Calculated properties

| formula | symmetry | case | theory | remark | result |
|---|---|---|---|---|---|
| Tb-Au-Al compound TbAu2Al2 | #129 | - | r2SCAN meta-GGA | 4f moments left out | magnetic moment 0.0 μB/atom |
| Bi<sub>2</sub>OS<sub>2</sub> | P4/nmm | - | an optimally tuned hybrid (PBE-based) | - | tuned share of exact exchange at short range 22.5 %; spread of the Wannier function that it's tuned on 2.83 Å² |
| La<sub>3</sub>Ni<sub>2</sub>Cu<sub>3</sub> | Cmcm | - | r2SCAN meta-GGA | - | shear modulus 15 GPa; Young's modulus 43 GPa |
| Mg<sub>2</sub>HgSe<sub>3</sub> | Cmc2<sub>1</sub> | - | r2SCAN+rVV10 | - | volume 27 Å³/atom |
| orthorhombic BiTaO<sub>4</sub> | - | neutral vacant O site | r2SCAN0 | - | change of the net moment by a vacancy 0.00 μB |
| AgGa5Se8 | P-42m | - | r2SCAN+rVV10 | - | elongation of the equilibrium shape 1; flatness of the equilibrium shape 1.585; share of the equilibrium shape on its main form of face 35 %; mean surface energy of the equilibrium shape 0.54 J/m²; formation energy of a 5 nm particle -0.528 eV per atom; sphericity of the equilibrium shape 0.91 |
| Ti<sub>3</sub>VC<sub>4</sub> | Cmmm | - | r2SCAN meta-GGA | - | density 5.14 g/cm³; energy above competing phases 14 meV/atom; cohesive energy 7.01 eV/atom; states at Fermi level 0.29 per eV per atom |
| orthorhombic MgSiN<sub>2</sub> | Pna2<sub>1</sub> | pH: 7 | a Pourbaix diagram (r2SCAN, with tabulated energies of ions and oxides) | - | driving force to decompose in water at pH 7 and 1.23 V 3.07 eV per atom; share of its atoms other than O and H that dissolve or leave as gas at pH 7 and 1.23 V 100 %; volume of the solids with oxygen that it turns into at pH 7 and 1.23 V, over its own 0.0 |
| Ca<sub>2</sub>Cu<sub>3</sub> | Cmce | - | r2SCAN meta-GGA | - | shear modulus 23 GPa; Young's modulus 62 GPa |
| MgBeS<sub>2</sub> | I-42d | - | derived from a search for surface states (r2SCAN) | may differ on a face or cut of like energy | share of the crystal's semilocal gap that the face keeps 100 % |
| Pd8InAl2 | C2/m | - | r2SCAN meta-GGA | - | volume 15 Å³/atom |
| Zr3TaSi2 | Fmm2 | (100) surface | r2SCAN meta-GGA | - | surface energy 2.3 J/m2 |
| Ca<sub>23</sub>MgGe<sub>4</sub>O<sub>32</sub> | Cmmm | - | HSE06 hybrid DFT | - | volume 14 Å³/atom |
| BaGa2SiS6 | P1 | (001) surface | r2SCAN meta-GGA | may be polar | surface energy 0.5 J/m2 |
| Fe<sub>5</sub>Co<sub>6</sub>Ga | Immm | - | OFR2 | - | magnetic moment 2.0 μB/atom |
| Ca2AgGa7 | P-4m2 | element: Ga | r2SCAN, with a core hole | - | mean Ga 2p3/2 binding energy with a core hole 1116.41 eV; range of the Ga 2p3/2 binding energies over the sites 0.31 eV |
| Mg2HgTe3 | Cc | - | r2SCAN meta-GGA | - | magnetic moment 0.0 μB/atom |
| Ca<sub>2</sub>BiCrO<sub>6</sub> | P2<sub>1</sub>/c | - | HSE06 hybrid DFT | - | calculated least direct gap 2.42 eV; calculated band gap with spin-orbit coupling 2.34 eV |
| Mg<sub>2</sub>AuGa | P2<sub>1</sub>/m | - | r2SCAN meta-GGA | - | volume 19 Å³/atom |
| WNi<sub>3</sub>(001) slab | Pmmn | NSP calculation | r2SCAN meta-GGA | - | surface energy 2.5 J/m2 |
| TaSn | P2<sub>1</sub>3 | - | r2SCAN meta-GGA | - | shear modulus 47 GPa; Young's modulus 129 GPa |
| Ca<sub>2</sub>SF<sub>2</sub> | P-3m1 | - | r2SCAN meta-GGA | - | bulk modulus 73 GPa |
| K<sub>2</sub>Mg<sub>2</sub>ZnO<sub>4</sub> | C2/c | - | HSE06 hybrid DFT | - | calculated band gap 4.1 eV |
| RuO<sub>3</sub> | P6<sub>3</sub>22 | - | r2SCAN meta-GGA | - | shear modulus 116 GPa; Young's modulus 286 GPa |